C₆H₉TlF₃NO in P2₁/c; r2SCAN+D3(BJ); density: 3.017 g/cm³; mean distance to the nearest neighbour: 1.260 Å; lattice constant a: 7.944 Å; lattice constant b: 8.460 Å; lattice constant c: 12.21 Å; β of the conventional cell: 92.53 °
Nb₅C₄N in R3̄m, under 2.5 GPa; r2SCAN+SOC; volume: 11 Å³ per atom
Sc2Co3Ir3B4 in P6/mmm, +1.12% shear strain between [1-100] and [0001]; PBEsol+DMFT; largest lasting moment of a d shell in the paramagnet: 0.274 μB; largest instantaneous moment of a d shell: 1.427 μB; mass enhancement of the quasiparticles: 1.320
Ti-Pt-Pb compound TiPtPb in F4̄3m; LDA (VWN); theoretical band gap: 0.7 eV
Fe4CoAl2 in R-3m, at 2 GPa; MACE-MPA-0 (machine-learned potential); volume: 12 Å³ per atom
Hf₂ZrSe₄Te₂ in P3̄m1; r2SCAN+D3(BJ); density of states within about 0.2 eV of the Fermi level: 0.113 states/eV per atom
CdAt₂ in R3̄m; r2SCAN+rVV10; theoretical smallest direct gap: 1.836 eV
Ir-Co-Ni-Al compound Ir₂CoNiAl₄ in P4/mmm; HSE06 hybrid DFT (remark: doubtful: it includes the strain energy of another functional's geometry); formation energy: -0.9 eV per atom
cerium vanadium oxide CeVO₄ in C2/c, cell parameters taken from CeNbO₄; HSE06 hybrid DFT; largest spin moment on one atom: 0.936 μB
Fe-Ir-Cu compound FeIr₆Cu in P4/mmm, cell parameters taken from FePt₆Cu; DFT (PBEsol); mean distance to the nearest neighbour: 2.700 Å; mean distance from the Ir site to its 12 nearest neighbours: 2.719 Å
Nb-Ni compound NbNi₃ in P6₃/mmc; SevenNet-l3i5 (machine-learned potential); bulk modulus: 205 GPa
Hf2Si3C2Ge3 in R3m; MS2; density of states within about 0.2 eV of the Fermi level: 0.485 states/eV per atom
ScHTeSe in Cmc2₁; AK13; theoretical smallest direct gap: 1.378 eV
Mn3Zn11 in Immm, -3% biaxial strain in the (001) plane, other dimensions held; r2SCAN meta-GGA (remark: doubtful); energy relative to the unstrained cell: 19.81 meV/atom; mean in-plane stress, positive in tension: -7.753 GPa
BiSbO₂Se in Cmmm, biaxially strained by -0.75% in the (001) plane; MACE-MPA-0 (machine-learned potential); volume: 18 Å³ per atom
lead zirconium oxide PbZrO₃ in P2₁/m, uniaxially strained by -1.2% along [010]; DFT (PBEsol); volume: 14 Å³ per atom; vs experiment: unstrained PbZrO3 (Pbam): volume 14.25 Å³/atom (300 K, diffraction)